Within LDA, GaBNP (space group P-6m2) (-0.5% biaxial strain in the (0001) plane) is found to have an atomic volume of 15.0 Å3/atom.
thortveitite-type cadmium pyroarsenate (-3.6% axial strain along [001] at fixed cross-section) was studied in PBEsol+D3, where its calculated min. direct gap equals 2.084 eV.
Within PET-OMAD-S (machine-learned potential), BGaIn$_{2}$N$_{4}$ (space group P3m1) is found to have a formation enthalpy of -0.04 eV per atom.
NiPtW$_{2}$ (space group Pmmm) was studied in PBE, where its electronic DOS in a window of about ±0.2 eV centered on the Fermi energy equals 0.825 states/eV per atom, its average v$_{F}$ equals 3.458 10⁵ m/s, its G$_{H}$ equals 95.61 GPa, its E$_{Hill}$ equals 257.0 GPa, its Poisson's ratio (Hill) equals 0.344 and its polycrystalline longitudinal sound velocity equals 4.768 km/s.
K2PdCl4 (space group P4/mmm) was studied in PET-OMAD-S (machine-learned potential), where its atomic volume equals 28.5 Å3/atom. In experiments on K2PdCl4 (P4/mmm), the volume is 28.77 Å³/atom (diffraction).
Nb2WMoS8 (space group Pmm2) was studied in GFN1-xTB (tight binding) (remark: doubtful: it relaxed to a cell whose proportions differ from the given one's by over 8%; without LO-TO splitting), where its highest Γ-point phonon frequency equals 414 1/cm.
Ge$_{2}$Sc$_{2}$Te$_{5}$ (space group P$\bar{3}$m1) was studied in rev-vdW-DF2, where its harmonic mean of the directional hole effective masses equals 1.108 m0.
Within LAK, VNbO4 (space group P-421m) (remark: doubtful: it includes the strain energy of another functional's geometry) is found to have a formation enthalpy of -2.97 eV per atom.
SrCd2Sb2 (space group P-3m1) was studied in SevenNet-l3i5 (machine-learned potential), where its formation enthalpy equals -0.51 eV per atom.
As$_{3}$In$_{5}$N$_{2}$ (space group C2) (-0.5% biaxial strain parallel to (001)) was studied in PBEsol, where its elastic strain energy equals 0.408 meV/atom and its half-trace of the in-plane stress tensor (compression negative) equals -0.582 GPa.
Within SevenNet-0 (machine-learned potential), PbLa2Cu2O6 (space group I4/mmm) is found to have an atomic volume of 13.8 Å3/atom.
Within r2SCAN, Al$_{8}$Cu$_{2}$PtRu (space group C222) (-0.75% biaxial strain parallel to (001)) is found to have an a-axis length of 4.967 Å, a lattice constant b of 8.430 Å, a unit-cell parameter c of 8.586 Å, a D$_{calc}$ of 5.905 g cm⁻³, a mean nearest-neighbor separation of 2.528 Å and a d$_{min}$(Al–first shell) of 2.537 Å.
Within r2SCAN, La3Tl (space group Pm-3m) (+1.2% biaxial strain in the (001) plane) is found to have an atomic volume of 32.9 Å3/atom. Experiment gives unstrained La3Tl (Pm-3m) a volume of 32.39 Å³/atom (diffraction).
Within PBE, BaBr$_{6}$Cs$_{4}$ (space group R$\bar{3}$c) (ε_[11$\bar{2}$0] = +3.6%, uniaxial) is found to have a CBM effective mass of 0.39 m0.
Within PBEsol, As$_{2}$MnO$_{6}$ (space group P$\bar{3}$1m) is found to have an atomic volume of 10.6 Å3/atom.
Within PBE, YRu3Al2 (space group P6/mmm) is found to have an electronic DOS in a window of about ±0.2 eV centered on the Fermi energy of 1.176 states/eV per atom.
MgMn3S4 (space group P-3m1) (at 1.5 GPa) was studied in PBE, where its net magnetization equals 0.62 μ_B/atom.
Within rev-vdW-DF2, TiCrBi (space group P-62m) (remark: doubtful) is found to have a calculated electronic band gap of 0.00 eV.
B1 gallium nitride (-1.5% biaxial strain parallel to (001)) was studied in GFN1-xTB (tight binding), where its elastic strain energy equals 3.814 meV/atom and its half-trace of the in-plane stress tensor (compression negative) equals -3.886 GPa.
Within optB88-vdW, FeLi$_{2}$MnO$_{4}$ (space group P2) (+1.5% axial strain along [010] at fixed cross-section) is found to have a maximum site-projected spin moment of 3.532 Bohr magnetons.
Within PBEsol, Ba$_{2}$O$_{6}$SnTi (space group Amm2) (ε_[001] = +1%, uniaxial) is found to have an a-axis length of 8.012 Å, a lattice constant b of 5.764 Å, a unit-cell parameter c of 5.850 Å, a D$_{calc}$ of 6.603 g cm⁻³, a mean nearest-neighbor separation of 2.118 Å and a d$_{min}$(Sn–first shell) of 2.049 Å.
Within LDA, a two-dimensional structure of MgO$_{2}$Sn (both in-plane lattice constants changed by -1%) (remark: doubtful: it relaxed to a cell whose proportions differ from the given one's by over 8%) is found to have an elastic strain energy of 1.430 meV/atom and an average in-plane stress σ$_{2D}$ (+ tensile, − compressive) of -1.812 N/m.
Within r2SCAN, a two-dimensional structure of MoS$_{4}$W (both in-plane lattice constants changed by +4%) is found to have a lowest zone-centre optic mode frequency (negative when imaginary) of 135.4 1/cm.
Pd4GeSi3 (space group Pm) was studied in r2SCAN (remark: doubtful: it includes the strain energy of another functional's geometry), where its formation enthalpy equals -0.48 eV per atom.
AsBrNaY (space group R3m) (pressure: 6 GPa) was studied in PET-OMAD-S (machine-learned potential), where its lowest zone-centre optic mode frequency (negative when imaginary) equals 107.5 1/cm.
δ2-molybdenum mononitride was studied in MACE-MPA-0 (machine-learned potential), where its formation enthalpy equals -0.38 eV per atom. In the lab, MoN (phase not stated) shows a formation enthalpy of -17 kcal/mol.
Hf$_{3}$O$_{8}$Ti (space group Pmm2) was studied in SevenNet-0 (machine-learned potential), where its formation enthalpy equals -3.38 eV per atom.
Bi$_{2}$FeO$_{6}$Sc (space group R3) (-1% biaxial strain parallel to (0001)) was studied in PBEsol (remark: not the ground state), where its calculated electronic band gap equals 0.83 eV.
Within r2SCAN, LaMnBiO (space group P4/nmm) (at 4 GPa) is found to have an a-axis length of 4.226 Å, a unit-cell parameter c of 9.517 Å, a D$_{calc}$ of 8.183 g cm⁻³, a mean nearest-neighbor separation of 2.580 Å and a mean bond length between the Bi site and its 4 nearest neighbours of 2.763 Å.
C14 Mg$_{2}$Y was studied in r2SCAN, where its atomic volume equals 26.0 Å3/atom. When Mg2Y (P63/mmc) is measured, the volume is 25.65 Å³/atom (diffraction).
Within PBEsol, AgAlNa$_{4}$Sn$_{2}$ (space group C2/m) is found to have an atomic volume of 26.0 Å3/atom.
AlGa$_{3}$O$_{6}$ (space group Cm) was studied in PBE0@PBE, where its calculated min. direct gap equals 5.253 eV. When Al0.5Ga1.5O3 (alloy, monoclinic beta, C2/m) is measured, the band gap is 5.15 eV (film, XPS energy loss onset).